formula  space group  system  method  remark  result  experimental value
SnSiO4  I4_1/amd, No. 141  tantalum substituting for tin, x_Ta = 25%  DFT (PBE)  -  lattice constant a 6.624 Å; lattice constant c 6.113 Å; mean distance from the doped site to its 8 nearest neighbours 2.142 Å; change in volume per atom 1.618 %  -
Cu2GaBS4 (100)  I-4, No. 82  d_slab = 10.2 Å  DFT (PBEsol)  -  surface energy 1.10 J/m2  -
RuIrGaAl  P4mm  (110) surface, 8.5 Å film  DFT (PBEsol)  -  work function 4.94 eV  -
indium monoantimonide  -  (100) film, t ≈ 14 Å, outermost Sb atoms replaced with As  DFT (PBEsol)  -  work function 4.24 eV  -
Al4P2AsSb  R3m  (11-20) surface, 4.1 Å film  revTPSS  -  electron affinity 3.65 eV  -
B2 ruthenium monoaluminide  -  -  DFT (PBEsol)  -  lattice constant a 2.976 Å  a = 2.992 Å (quoted from Fleischer et al.)
Sr2TiSnO6  I4/m  -  DFT (PBE)  -  volume 12.9 Å³/atom  -
WRu  P-6m2  neutral Ru-on-W antisite, 36-atom cell, Ru-rich  r2SCAN meta-GGA  -  formation energy -0.48 eV  -
zirconium(IV) carbide  -  (110) film, t ≈ 8 Å, outermost Zr atoms replaced with Ti  DFT (PBEsol)  -  mean distance to the nearest neighbour 2.184 Å; height between the outermost atoms 6.341 Å; distance from a replaced site to the nearest atom of the rest of the film 2.071 Å  -
PtNiSi2  Pm, No. 6  -  PET-OMat-S (machine-learned potential)  -  volume 13.8 Å³/atom  -
Ti2Ni2PtSi  P2_1/m, No. 11  -  r2SCAN meta-GGA  -  volume 13.8 Å³/atom  -
Sc3Al2N5  C2/m, No. 12  neutral vacant nitrogen site (next to 3 Al and 3 Sc), 30 atoms per supercell  DFT (PBEsol)  -  mean outward shift of the defect site's first shell of neighbours 0.074 Å; largest shift of a host atom 0.094 Å  -
Ga4PAs3  P3m1  Al substituting for Ga (site 3 of 4), 1 in 16  DFT (PBE)  doubtful  substitution energy -0.31 eV  -
rock-salt NaF  Fm-3m  (001) surface, 6.9 Å film  DFT (PBEsol)  -  computed smallest direct gap 5.708 eV  bulk NaF (NaCl structure, Fm-3m): band gap = 11.6 eV
h-gallium monotelluride  -  sheet, 1-layer slab  PBE+D3(BJ)  -  cleavage energy 0.31 J/m2  -
Rb2TaNbO6  I4mm, No. 107  -  SevenNet-l3i5+D3(BJ) (machine-learned potential)  -  transverse speed of sound in a polycrystal 2.366 km/s; elastic Debye temperature 307.5 K  -
NbMoN2  P-6m2  -  DFT (PBEsol)  without LO-TO splitting  highest zone-center phonon 643 cm-1  -
w-boron nitride (10-10)  -  d_slab = 8.9 Å  GLLB-SC  -  computed band gap 6.20 eV  bulk BN (hexagonal, P63/mmc): band gap = 6.0 eV
NbVO5 (010)  Cm, No. 8  d_slab = 9.2 Å  PBE+U  doubtful: it includes the strain energy of another functional's geometry  surface energy 0.57 J/m2  -
W3MoS2O6  Cm, No. 8  -  r2SCAN meta-GGA  doubtful: it includes the strain energy of another functional's geometry  energy of mixing from W3MoS8 and W3MoO8 in the Imm2 structure 46.59 meV/atom  -
rutile germanium(IV) oxide (110)  -  d_slab = 12.5 Å  DFT-LDA  -  electron affinity 6.85 eV  -
VNiSi (110)  F-43m, No. 216  d_slab = 9.6 Å  DFT (PBE)  doubtful  density of states within about 0.2 eV of the Fermi level 0.715 states/eV per atom  -
Mg2ZnO3  Immm  (001) surface, 13.6 Å film  DFT (PBE)  -  surface energy 1.99 J/m2  -
CdHg2Te3 (11-20)  P3m1, No. 156  d_slab = 6.9 Å  r2SCAN meta-GGA  -  ionization potential 5.21 eV  -